{"formula": "trigonal CdZn2S3", "sg": "P3m1", "xc": "HSE06@PBE", "calculated electronic band gap [eV]": 2.51}
{"formula": "hexagonal ordered W0.5Mo0.5Se2", "sg": "P-6m2", "case": "+1.6% biaxial strain in (0001), no Poisson relaxation", "xc": "PBEsol0", "calculated electronic band gap [eV]": 1.96, "measured": "W0.5Mo0.5Se2 (monolayer, P63/mmc): optical gap 1.65 eV (monolayer, 12 K, photoluminescence)"}
{"formula": "monoclinic ordered RuGe0.5Si0.5", "sg": "P2_1", "case": "-1.5% strain applied along the [010] axis", "xc": "DFT (LDA)", "remark": "doubtful: the gap is so narrow that the bands may be crossed or inverted", "calculated electronic band gap [eV]": 0.12, "measured": "unstrained RuGe0.5Si0.5 (alloy, P213): band gap 0.2 eV (electrical transport)"}
{"formula": "monoclinic ordered GaP0.5As0.25Sb0.25", "sg": "Pm", "case": "in the In4P2AsSb lattice", "xc": "HSEsol", "remark": "doubtful: the step to a band edge, which was taken from another method's bands, may not hold here", "calculated electronic band gap [eV]": 0.00}
{"formula": "rhombohedral ordered ZnS0.5Se0.5", "sg": "R3m", "xc": "optB88-vdW", "calculated electronic band gap [eV]": 1.37}
{"formula": "orthorhombic YSc3InN5", "sg": "Imm2", "xc": "DFT-PBE", "calculated electronic band gap [eV]": 0.69}
{"formula": "hexagonal CsTaS3", "sg": "P6_3mc", "xc": "HSE06@PBE", "calculated electronic band gap [eV]": 1.30}
{"formula": "rhombohedral ordered Mg0.5Zn0.5O", "sg": "R-3m", "case": "-1% biaxial strain parallel to (0001)", "xc": "DFT-PBEsol", "calculated electronic band gap [eV]": 2.64, "measured": "Mg0.5Zn0.5O (alloy): band gap 4.5 eV (film, metastable solid solution)"}
{"formula": "orthorhombic WP", "case": "under an applied pressure of 6 GPa", "xc": "r²SCAN+SOC", "calculated electronic band gap [eV]": 0.00, "measured": "WP (Pnma) at ambient pressure: band gap 0 eV (a metal, no gap)"}
{"formula": "3R-MoSSe", "xc": "HSE06@PBE", "calculated electronic band gap [eV]": 1.15, "measured": "MoSSe (P3m1): optical gap 1.68 eV (film, 1 layer, photoluminescence)"}
{"formula": "tetragonal BaC2", "sg": "I4/mmm", "xc": "DFT-PBEsol", "calculated electronic band gap [eV]": 1.36}
{"formula": "monoclinic ordered Sn0.5Ge1.5SiN4", "sg": "Pm", "case": "+1.5% biaxial strain in (001), no Poisson relaxation", "xc": "HSE06@PBE", "calculated electronic band gap [eV]": 3.69}